PET-OMat-S (machine-learned potential) gives Pt₂BaAs (No. 122) (ε_[110] = -2%, uniaxial) a cell volume per atom of 28.5 Å3/atom. rigid-ion Morse (force field) predicts that ordered Mg₀.₅Zn₀.₅O (No. 65) (external pressure of 3 GPa) has a cell volume per atom of 12.1 Å3/atom. PET-OMat-S (machine-learned potential) gives ordered Hf₀.₅Ti₁.₅Pd (No. 99) a cell volume per atom of 17.0 Å3/atom. MACE-MPA-0 (machine-learned potential) gives Zn₂Pd (No. 225) a cell volume per atom of 17.7 Å3/atom. rev-vdW-DF2 gives TeSe₂ (No. 65) a cell volume per atom of 29.7 Å3/atom. rev-vdW-DF2 predicts that InScS₂ (No. 194) has a cell volume per atom of 22.2 Å3/atom. r2SCAN gives Hf2ZrC (C2/m) a cell volume per atom of 18.5 Å3/atom. PBEsol predicts that CrTi₄ (No. 87) (+1.5% biaxial strain parallel to (001)) has a cell volume per atom of 15.7 Å3/atom. HISS gives TaV2SiC4 (P3m1) (+2% biaxial strain in the (10-10) plane) a cell volume per atom of 11.8 Å3/atom. r2SCAN predicts that Rh₆W₂MoMg₃ (No. 65) has a cell volume per atom of 14.7 Å3/atom. PBEsol gives AlCuSi₂O₆ (No. 155) a cell volume per atom of 8.3 Å3/atom. BEEF-vdW gives Tl2Ga2Se3Te (R3m) a cell volume per atom of 32.7 Å3/atom. r2SCAN gives Zn₄BeS₃Te₂ (No. 160) (-1% biaxial strain parallel to (101̄0)) a cell volume per atom of 21.8 Å3/atom. HSE06 gives AgCu₂RbTeSe (No. 8) a cell volume per atom of 32.7 Å3/atom. In experiments on unstrained Ti6O (P-31m), the volume is 15.43 Å³/atom (diffraction). HSE06 predicts that Ti₆O (No. 162) (+2% biaxial strain parallel to (112̄0)) has a cell volume per atom of 15.4 Å3/atom. PBEsol predicts that MnTiBa₂Se₆ (No. 164) (+0.75% biaxial strain parallel to (0001)) (remark: not the ground state) has a cell volume per atom of 24.4 Å3/atom.